How well do first-principles methods describe half-Heusler GdPdBi?

### Lattice constant a
| source | value | notes |
|---|---|---|
| RPBE | 6.848 Å | calculated |
| PBE0 | 6.722 Å | calculated |
| r2SCAN+rVV10 | 6.694 Å | calculated |
| DFT-r2SCAN | 6.729 Å | calculated |
| optB86b-vdW | 6.716 Å | calculated |
| r2SCAN+D3 | 6.686 Å | calculated |
| DFT (LDA) | 6.598 Å | calculated |
| DFT-HSE06 | 6.723 Å | calculated |
| r2SCANh | 6.719 Å | calculated |
| vdW-DF2 | 6.998 Å | calculated |
| DFT-PBEsol | 6.665 Å | calculated |
| DFT-PBE | 6.779 Å | calculated |
| B3LYP | 6.829 Å | calculated |
| vdW-DF3-opt2 | 6.718 Å | calculated |
| lab | 6.691 Å | 300 K, powder X-ray diffraction |
| lab | 6.68 Å | single crystal, XRD on crystal facets |

### Young's modulus
| source | value | notes |
|---|---|---|
| rVV10 | 84.4 GPa | calculated |
| vdW-DF3-opt2 | 96 GPa | calculated |
| DFT-r2SCAN | 104 GPa | calculated |
| BLYP | 73.7 GPa | calculated |
| vdW-DF2 | 64.5 GPa | calculated |
| PBE0 | 110 GPa | calculated |
| DFT-HSE06 | 108 GPa | calculated |
| r2SCAN+rVV10 | 109 GPa | calculated |
| DFT-PBE | 90.5 GPa | calculated |
| DFT-PBEsol | 104 GPa | calculated |
| DFT (LDA) | 111 GPa | calculated |
| B3LYP | 90.4 GPa | calculated |
| BEEF-vdW | 81.2 GPa | calculated |
| vdW-DF-cx | 102 GPa | calculated |
| lab | 102 GPa | half-Heusler, polycrystal, PEM |

### Band gap
| source | value | notes |
|---|---|---|
| DFT-PBEsol | 0.10 eV | calculated |
| DFT-PBE | 0.00 eV | calculated |
| B3LYP | 0.38 eV | calculated |
| vdW-DF2 | 0.00 eV | calculated |
| LAK | 0.00 eV | calculated |
| DFT (LDA) | 0.18 eV | calculated |
| DFT-r2SCAN | 0.23 eV | calculated |
| SCAN+rVV10 | 0.00 eV | calculated |
| revPBE+D3 | 0.19 eV | calculated |
| r2SCAN, corrected for spin-orbit coupling | 0.11 eV | calculated |
| PBE0 | 0.91 eV | calculated |
| vdW-DF-cx | 0.06 eV | calculated |
| PBEsol+SOC | 0.00 eV | calculated |
| DFT-HSE06 | 0.34 eV | calculated |
| lab | 0.07 eV | polycrystal, thermal activation of resistivity above room temperature |